Computed values

Sm2TiAlO6 (P4/mmm) | GGA-PBE | mass per unit volume: 6.847 g cm⁻³ | mean nearest-neighbour distance: 2.059 angstrom | lattice parameter a: 3.861 angstrom | c lattice constant: 7.670 angstrom | avg. NN distance at the Sm site (12 neighbors): 2.726 angstrom
orthorhombic ZnGeN2, biaxial ε_∥ = +3%, (001) plane | GGA-PBE | hole conductivity effective mass (directional harmonic mean): 0.381 m₀
HfPtSi (F-43m), +2% biaxial strain in the (110) plane | MS2 | strain energy per atom: 12.63 meV per atom | average in-plane stress (tensile positive): 5.428 GPa
Bi2Ti2V2O11 (P1) | PBE+U | magnetic moment: 0.12 μ_B/atom
intermetallic PdZnAl (F-43m) | GGA-PBEsol (remark: without LO-TO splitting) | highest optical phonon frequency at Γ: 254 cm⁻¹
BaCaF2Br2 (R3m) | GGA-PBE | calculated direct gap E_g,dir: 4.841 eV
Ba2FeVO6 (Pmm2), -0.8% uniaxial strain along [100] | GGA-PBEsol | maximum first-shell bond length around vanadium: 1.934 angstrom | mean transverse normal strain: 0.351 %
Al2PAs (P-4m2) | GW (G0W0 from PBE) | calculated E_g: 2.12 eV
hafnium titanium oxide (HfTi3O8) (Cm) | GGA-PBE | electron band mass: 0.71 m₀
PbHgSSe (Pmm2) | PET-OMat-S (machine-learned potential) | atomic volume: 28.5 Å^3/atom
Mg3SeTe2 (Imm2) | MACE-MPA-0 (machine-learned potential) | shear modulus (VRH average): 14.13 GPa | Young's modulus (Voigt–Reuss–Hill average): 37.96 GPa | VRH Poisson's ratio: 0.344 | speed of sound (longitudinal, polycrystalline): 4.077 km/s | polycrystalline transverse sound velocity: 1.990 km/s | Debye temperature from elastic constants: 210.6 K
intermetallic W3Nb (Pm-3m) | GGA-PBE | E_form: 0.49 eV per atom
Ag2NiGaF7 weberite | PBE+U | largest atomic spin magnetic moment: 1.840 Bohr magnetons
CoNi2Sn6 (I4/mmm) | PET-OMat-S (machine-learned potential) | elastic tensor component C44: 21.84 GPa | VRH Poisson's ratio: 0.337 | speed of sound (longitudinal, polycrystalline): 3.817 km/s | polycrystalline transverse sound velocity: 1.894 km/s | Debye temperature from elastic constants: 231.8 K
tantalum tungsten carbide (Ta4WC5) (I4/m), +3% uniaxial strain parallel to [001] | GGA-PBE | lattice parameter a: 7.007 angstrom | c lattice constant: 4.586 angstrom | mass per unit volume: 14.27 g cm⁻³ | mean nearest-neighbour distance: 2.203 angstrom | shortest Ta nearest-neighbour distance: 2.199 angstrom | maximum first-shell bond length around tantalum: 2.293 angstrom
LaAlO3 (P3m1) | B3LYP | calculated direct gap E_g,dir: 4.674 eV [observed: LaAlO3 (R-3c): band gap 5.6 eV (single crystal, optical measurement)]
In4Al2N4AsP (Cm), +1% uniaxial strain along [010] | DFT-LDA | atomic volume: 16.8 Å^3/atom
ZrPtS2Se2 (C2/m) | r2SCAN+rVV10 (remark: doubtful: the gap is so narrow that the bands may be crossed or inverted) | calculated direct gap E_g,dir: 0.658 eV
scandium indium aluminum oxide (ScInAl2O6) (P-3m1), at 9 GPa | GGA-PBEsol | electron band mass: 0.45 m₀
Pt8GeSi7 (Pm) | GGA-PBE | E_form: -0.64 eV per atom
TlO4Cl (F-43m) | HSE06@PBE | calculated E_g: 6.23 eV
SiO2 (I4/mmm) | GGA-PBE | electron band mass: 0.60 m₀ [observed: SiO2 (amorphous): electron mass 0.5 m_e (film, tunnelling effective mass, thermally grown thin oxide, Fowler-Nordheim tunnelling)]
ZnSiN2 (R-3m) | GGA-PBEsol | atomic volume: 8.6 Å^3/atom
magnesium cadmium telluride (MgCdTe2) (R3m) | WC | calculated E_g: 1.11 eV
Al3BN4 (P3m1) | GGA-PBEsol | atomic volume: 9.4 Å^3/atom
titanium vanadium oxide (TiVO4) (Pnc2), under biaxial strain of -3.6% in the (100) plane, other dimensions fixed | GGA-PBEsol | mean density of states in a window of roughly ±0.4 eV centred on E_F: 0.417 states/eV per atom | spin polarization near the Fermi level: 87.71 % | largest atomic spin magnetic moment: 0.916 Bohr magnetons | strain energy per atom: 47.41 meV per atom | average in-plane stress (tensile positive): -22.55 GPa
gadolinium europium oxide (Gd2EuO3) (Imm2) | GGA-PBE | mean density of states in a window of roughly ±0.4 eV centred on E_F: 0.664 states/eV per atom | largest atomic spin magnetic moment: 6.587 Bohr magnetons
barium strontium titanium oxide (Ba2SrTi3O9) (Cmmm), biaxial ε_∥ = +1%, (001) plane | GGA-PBEsol | maximum first-shell bond length around barium: 2.861 angstrom | strain component in the direction normal to (001): -0.644 %
MgSiAs2 (Pna21) | AM05 | electron band mass: 0.38 m₀
Mo2SSe3 (P-3m1) | optB88-vdW | atomic volume: 20.6 Å^3/atom
copper vanadium oxide (CuV2O6) (P-1), under biaxial strain of +1.5% in the (010) plane, other dimensions fixed | GGA-PBE | largest atomic spin magnetic moment: 0.678 Bohr magnetons [observed: unstrained CuV2O6 (triclinic, P-1): ordered moment 0.7 μB (for Cu, 0 K, powder neutron diffraction with NMR extrapolation)]
GeSi4 (Cm), -0.5% biaxial strain in the (100) plane | GGA-PBE | calculated E_g: 0.54 eV [observed: Si0.8Ge0.2 (alloy, amorphous): optical gap 1.62 eV (film, hydrogenated (a-Si1-xGex:H), glow discharge)]